DFT results

| crystal | symmetry | case | functional | remark | result | measured |
|---|---|---|---|---|---|---|
| Ca2ZnO3 | Immm | - | hybrid DFT (HSE06) | - | computed energy band gap 2.68 eV | - |
| (100) Na4TiTeSe3 surface | Pnma | - | r²SCAN+rVV10 | - | VBM depth below vacuum 4.46 eV | - |
| LuCdAsSe | P3m1 | neutral Se vacancy | r²SCAN+rVV10 | - | change in total supercell magnetisation on introducing a vacancy 0.00 μB | - |
| Sr2MgSb2 | P42/mcm | - | r²SCAN+rVV10 | - | incompressibility 38 GPa | - |
| K4Ge3Si16B4 | P-43n | neutral vacant Si site (Va(Si)) | DFT (r2SCAN) | - | change in total supercell magnetisation on introducing a vacancy 0.00 μB | - |
| (0001) Ti16Ge5N12 surface | P-6m2 | - | DFT (r2SCAN) | on (0001), next to Ge | ΔE‡_diss from H2O(g) (r²SCAN) 0.44 eV; dissociation barrier of adsorbed H2O (r2SCAN) 0.55 eV; r2SCAN transition-state energy for H2O dissociation 0.44 eV; r2SCAN dissociative adsorption energy of H2O (adjacent fragments) -0.48 eV | - |
| KMoO3 | Pm-3m | - | r²SCAN+rVV10 | - | ΔHf -2.29 eV per atom | - |
| HfNTe | C2/c | - | HSEsol | - | magnetic moment per atom 0.00 Bohr magnetons per atom | - |
| Ba3O2Te | Cmcm | (010) surface | DFT (r2SCAN) | - | non-dissociative H2 adsorption energy with the r2SCAN functional -0.09 eV | - |
| Zn8B12O25 | Cm | - | hybrid DFT (HSE06) | - | computed Eg (direct) 3.93 eV | - |
| B-Gd2O3 | - | - | hybrid DFT (HSE06) | - | computed Eg (direct) 5.52 eV | optical gap = 5.1 eV (roughly, at an unstated temperature, by electron energy-loss spectroscopy, on a thinned polycrystal) |
| Cu5AlS4 | I-4 | - | DFT (r2SCAN) | - | ΔHf -0.38 eV per atom | - |
| (0001) Ga2S3 surface | R-3m | - | band alignment in G0W0 (on r²SCAN's bands) | the crystal distorts in a learned potential | IP (G0W0) 7.42 eV; depth of the G0W0 conduction band minimum below the vacuum level at the most stable surface 6.27 eV | - |
| AgHBrF | Cmc21 | start: r²SCAN | GW (G₀W₀@r²SCAN) | - | computed energy band gap 3.69 eV | - |
| Zr3Pt2C2 | R-3m | - | DFT (r2SCAN) | - | mass per unit volume 10.51 g/cm3; E_compound − E_competing phases 226 meV atom⁻¹; energy of cohesion 7.08 eV per atom; Fermi-level density of states 0.47 per eV per atom | - |
| Mg3NiTi4N8 | P-4m2 | - | DFT (r2SCAN) | - | average volume per atom 9.5 Å^3/atom | - |
| Al15CrN16 | P3m1 | interstitial H | DFT (r2SCAN) | - | lattice volume expansion due to a single hydrogen interstitial 0.7 Å^3; change in total magnetic moment of the cell on adding one H atom 0.01 μB | - |
| Cu2S | P43212 | - | hybrid DFT (HSE06) | - | computed Eg (direct) 1.88 eV | Cu2S (γ (chalcocite), P21/c): smallest direct gap = 1.7 eV (film, 300 K, transmission and reflection) |
| (043) V3Be2Si surface | Cmcm | - | DFT (r2SCAN) | - | WF 4.66 eV | - |
| Co3Ga2Ge | Pmma | - | DFT (r2SCAN) | - | ΔHf -0.10 eV per atom | - |
| Ca4Ir7As6 | Im-3m | - | DFT (r2SCAN) | - | mass per unit volume 11.19 g/cm3; E_compound − E_competing phases 8 meV atom⁻¹; energy of cohesion 5.18 eV per atom; Fermi-level density of states 0.45 per eV per atom | - |
| YBe2 | Fd-3m | - | DFT (r2SCAN) | - | ΔHf 0.08 eV per atom | - |
| WTeSe | Pnnm | - | r²SCAN+rVV10 | - | average volume per atom 23.2 Å^3/atom | - |
| (001) ordered KMg0.5Zn0.5As surface | P-4m2 | - | HSE06, as a correction to r²SCAN+rVV10 | - | HSE06 ionization potential 1.93 eV; HSE06 electron affinity of the most stable surface 0.41 eV | - |
| OsNb8Mo3O32 | P1 | (010) surface | DFT (r2SCAN) | may be polar | surface energy γ 0.56 J/m^2 | - |
| Sr2ZrSnSi2O10 | P-1 | - | DFT (r2SCAN) | - | ΔHf -3.09 eV per atom | - |
| Co2O3 | Fddd | - | r²SCAN+U | - | average volume per atom 9.2 Å^3/atom | - |
| CaO2 | Pa-3 | - | DFT (r2SCAN) | - | self-trapping energy for holes 1.17 eV; position of the hole polaron level relative to the valence band edge 2.70 eV | - |
| LiCu5Mg3Zn4Al4Se16 | P1 | - | DFT (r2SCAN) | - | incompressibility 63 GPa | - |
| Y4Cu2O9 | P-421c | - | r²SCAN+U | - | average volume per atom 12.6 Å^3/atom | - |
| Pd5Au4In | Cmmm | - | DFT (r2SCAN) | - | average volume per atom 16.4 Å^3/atom | - |
| K2Ba6Ge4Te5 | C2 | - | r²SCAN+rVV10 | - | average volume per atom 38.1 Å^3/atom | - |